formula, symmetry, case, theory, remark, result, expt.
C12H12Cl4AuN2, No. 2, at 1 GPa, rVV10, -, volume 11.1 Å³ per atom, -
GaAl2Sb3, No. 156, -, HSE, -, volume 29.2 Å³ per atom, -
RbYS2, No. 166, -, GGA-PBEsol, -, volume 26.4 Å³ per atom, "volume 26.95 Å³/atom (302 K, diffraction)"
CrFe4Ni3, No. 5, -, r²SCAN, doubtful, density of states within about 0.2 eV of the Fermi level 0.805 states/eV per atom; spin polarisation near the Fermi level -55.22 %; largest spin moment on one atom 3.059 μB, -
zinc monosulfide (ZnS), No. 63, -, mBEEF, -, mean electron mass 0.54 electron masses, ZnS (hexagonal (C6v)): electron mass 0.28 m_e (single crystal)
Ti3V2Mn3, No. 71, -, GGA-PBEsol, -, energy of formation -0.26 eV per atom, -
Pt3Pd4, No. 146, on the lattice of Pt3Ni4, PBEsol+DMFT, -, largest lasting moment of a d shell in the paramagnet 0.068 μB; largest instantaneous moment of a d shell 0.760 μB; mass enhancement of the quasiparticles 1.056, -
TiNiPb, No. 216, on the lattice of TiPtPb, LDA (VWN), -, largest spin moment on one atom 0.000 μB, -
BaAuZn2Ge, No. 107, -, HSE, -, lowest optical phonon at the zone centre (negative if imaginary) 72.29 cm⁻¹, -
thallium(I) astatide (TlAt), No. 225, -, PBEsol+SOC, -, volume 42.1 Å³ per atom, -
NdZnAl, No. 189, -, PET-OMat-S (machine-learned potential), -, energy of formation -0.40 eV per atom, -
PbLi4P2, No. 65, -, HSE06+D3(BJ), -, calculated band gap 0.00 eV, -